DFT results

Within r²SCAN+D3(BJ), C₁₀H₇F₂N₃O (#2) (at 2 GPa) (remark: doubtful) is found to have an electron band mass of 9.17 m_e.
W2Mo (Cmcm) (+2.4% biaxial strain in the (001) plane) was studied in r²SCAN+SOC, where its computed band-gap energy equals 0.00 eV.
GaSr₂SiP (#11) was studied in r2SCAN, where its calculated density equals 3.578 g/cc, its average nearest-neighbor distance equals 2.592 Å, its lattice constant a equals 7.490 Å, its unit-cell edge length b equals 4.212 Å, its cell parameter along the c axis equals 9.393 Å and its β (conventional cell) equals 107.7 deg.
Within HSE06, Al₂Mg₃O₆ (#160) is found to have a V/N of 10.4 Å^3/atom.
Within HSE06, Co₂Mg₄YSr (#38) (on the lattice of SrYMg4Pt2) is found to have a density of states N(E) averaged over approximately EF ± 0.2 eV of 0.466 states/eV per atom, a near-EF spin polarization of -7.84 % and a maximum local spin moment of 1.966 Bohr magnetons.
Cu5Zn4In (P4/mmm) was studied in HSE06 (remark: without LO-TO splitting), where its highest optical phonon frequency at Γ equals 190 1/cm.
Within HSE06, Sn2Si4GeC (Pm) (at 3 GPa) is found to have a density of states N(E) averaged over approximately EF ± 0.2 eV of 0.036 states/eV per atom.
Within PBEsol, Sn₃Pd₂Ni₂ (#38) is found to have a lowest ω_opt(Γ) (< 0 if imaginary) of 27.41 1/cm.
NbRu (Pm-3m) (on the lattice of VRu) was studied in PBEsol, where its density of states N(E) averaged over approximately EF ± 0.2 eV equals 1.151 states/eV per atom, its average electron speed at the Fermi level equals 4.255 10⁵ m/s, its C11 equals 390.6 GPa, its C12 equals 532.4 GPa and its C44 equals 145.3 GPa.
AlCuLa (#187) (on the lattice of LaPdAl) was studied in HSE06, where its computed band-gap energy equals 0.00 eV.
Within BLYP, BiSn₃Cu₄Ba₂ (#115) (+2% biaxial strain in the (100) plane) (remark: doubtful) is found to have a density of states N(E) averaged over approximately EF ± 0.2 eV of 0.555 states/eV per atom.
Sb4S3Te3 (Cm) was studied in rev-vdW-DF2, where its computed band-gap energy equals 0.53 eV.
Within HSE06, Ga₅RuU (#123) (+2.4% shear strain between [110] and [001]) (remark: not the ground state) is found to have a computed band-gap energy of 0.00 eV.
Within r2SCAN, ordered Ca₀.₈Sr₀.₂Te (#166) is found to have a formation energy of -1.94 eV atom⁻¹.
Within r2SCAN, MoScMg₂O₆ (#12) is found to have a total magnetic moment per atom of 0.10 μ_B/atom.
C15 PuNi2 (Fd-3m) was studied in rMS-RPBEl, where its formation energy equals -0.39 eV atom⁻¹.
Within r2SCAN, ZrNCl (#129) is found to have a V/N of 17.7 Å^3/atom. When ZrNCl (R-3m) is measured, the volume is 17.29 Å³/atom (diffraction).
Within evGW0@PBEsol, InAu₂LaO₄ (#12) is found to have a computed lowest direct band-gap energy E_dir of 2.752 eV.
Within HSE06, L10-ordered GaMn (remark: not the ground state) is found to have a density of states N(E) averaged over approximately EF ± 0.4 eV of 0.466 states/eV per atom and a maximum local spin moment of 3.811 Bohr magnetons.
GaAg₃Te₄ (#121) was studied in HSE06, where its computed band-gap energy equals 0.00 eV.
Within HSE06, CrCuSrS₃ (#63) (spins parallel) is found to have a computed band-gap energy of 1.11 eV.
Au₂Pd₉Nb (#139) was studied in MACE-MPA-0 (machine-learned potential), where its C44 equals 84.90 GPa, its Poisson's ratio (Hill) equals 0.338, its longitudinal sound velocity vl (polycrystalline) equals 4.376 km s⁻¹, its vt (polycrystal) equals 2.167 km s⁻¹ and its θD from elastic constants equals 287.5 K.
Within HSE12, Zn₄FeMn (#71) is found to have a density of states N(E) averaged over approximately EF ± 0.2 eV of 0.207 states/eV per atom, a near-EF spin polarization of -19.34 % and a maximum local spin moment of 4.323 Bohr magnetons.
Zn₃V (#194) was studied in PBEsol+DMFT, where its largest long-lived d-shell local moment in the paramagnetic state equals 2.585 Bohr magnetons and its largest equal-time local magnetic moment of any d shell equals 3.133 Bohr magnetons.